Calculated properties

BN in No. 216 was studied in r2SCAN, of the electrons alone, at long wavelengths, where its optical index n equals 2.110 and its double refraction equals 0.000. As measured, it has a refractive index of 2.117 (zincblende, visible range). As measured, BN (hexagonal layered (hBN), P63/mmc) has a size of the birefringence of 0.9 (single crystal, at 250 nm, optically negative, imaging spectroscopic ellipsometry).

Within HSE06, β-PtO2 in Pnnm is found to have a magnetic moment of 0.00 μ_B/atom.

ScVB4 in No. 71 was studied in r²SCAN, where its magnetic moment equals 0.00 μ_B/atom.

Within HSE06, Zn2ScNbO6 in R3 is found to have a calculated minimum direct energy gap of 5.10 eV.

B2SO6 in No. 5 was studied in r2SCAN+rVV10, where its E_form equals -1.94 eV per atom.

Within HSE06, Na2TlAlTe4 in No. 121 is found to have a calculated minimum direct energy gap of 0.95 eV.

Co3In2S2 in R-3m was studied in r²SCAN, where its calculated band gap equals 0.00 eV. As measured, it has a band gap of 0 eV (a metal, no gap).

Within r2SCAN+rVV10, NiHfSe2 in P3m1 is found to have an E_form of -1.03 eV per atom.